Simulation summary

As measured, YCl3 (C2/m) has a formation enthalpy of -1000 kJ/mol (298 K, thermochemical tables). SCAN predicts that yttrium(III) chloride [C2/m, No. 12] has a formation energy of -2.64 eV per atom.

HSE gives rhombohedral caesium germanium bromide [R3m, No. 160] a calculated band gap of 2.23 eV.

B3LYP predicts that K3Cr2P3S12 [P2_1/c, No. 14] (r2SCAN+rVV10 optimized structure) has a calculated band gap of 3.48 eV.

GGA-PBEsol predicts that Ca3Al2Si3O12 [Ia-3d, No. 230] has an electronic permittivity of 3.28.

In the lab, TiO2 (P42/mnm) shows an electronic permittivity of 6.34 (average over crystal directions). GGA-PBEsol predicts that rutile (titania) has an electronic permittivity of 7.88.

Experiment gives LiH (Fm-3m) a = 4.08 Å (NaCl type, 298 K). GGA-PBE gives NaCl-type lithium hydride a lattice constant a of 4.007 Å.

When ScRh (Pm-3m) is measured, the formation enthalpy is -189 kJ/mol (powder, direct synthesis calorimetry). HSE gives B2 ScRh [Pm-3m] a formation energy of -1.21 eV per atom.

LAK gives ErPdBi [F-43m] a formation energy of -0.85 eV per atom.

HSEsol predicts that hP12-tungsten diboride [P6_3/mmc, No. 194] has an isotropic shear modulus of 259 GPa, an isotropic Young's modulus of 626 GPa, an isotropic Poisson's ratio of 0.209, an elastic constant C11 of 662 GPa, an elastic constant C12 of 157 GPa and an elastic constant C13 of 202 GPa.

Measurements on Gd3Ga5O12 (Ia-3d) find a band gap of 5.7 eV (garnet, 298 K). HSEsol predicts that GGG garnet has a calculated least direct gap of 5.23 eV.

In the lab, Ni2MnGa (Fm-3m) shows a formation enthalpy of -119.2 kJ/mol (298 K, direct reaction calorimetry). optB88-vdW predicts that austenitic Ni2MnGa has a formation energy of -0.25 eV per atom.

In the lab, CaZn2N2 (P-3m1) shows a band gap of 1.98 eV (trigonal, isostructural to CaMg2N2, ceramic, 10 K, photoluminescence). G0W0@r²SCAN predicts that CaZn2N2 [P-3m1] (on the r2SCAN structure) has a calculated band gap of 1.93 eV.

In the lab, Cs2ZnGe3Se8 (P212121) shows a volume of 30.14 Å³/atom (293 K, diffraction). MS2 predicts that Cs2ZnGe3Se8 [P2_12_12_1, No. 19] has a volume of 32.0 Å³ per atom.

GGA-PBEsol gives CrB-type ZrPd a lattice constant a of 3.317 Å and a lattice constant b of 10.297 Å.

Experimentally, CuI (F-43m) has a C44 of 18.2 GPa (sphalerite). PBE0 predicts that gamma-CuI [F-43m] has an elastic constant C33 of 48.6 GPa, an elastic constant C44 of 20.9 GPa and an elastic constant C66 of 20.9 GPa.

Experiment gives IrAs2 (P21/c) a = 6.055, b = 6.072, c = 6.159 Å (powder, on the paper's own axes). HSE gives iridarsenite (IrAs2) [P21/c] a lattice constant a of 6.054 Å, a lattice constant b of 6.073 Å, a lattice constant c of 6.161 Å and a cell angle β of 113.10 degrees.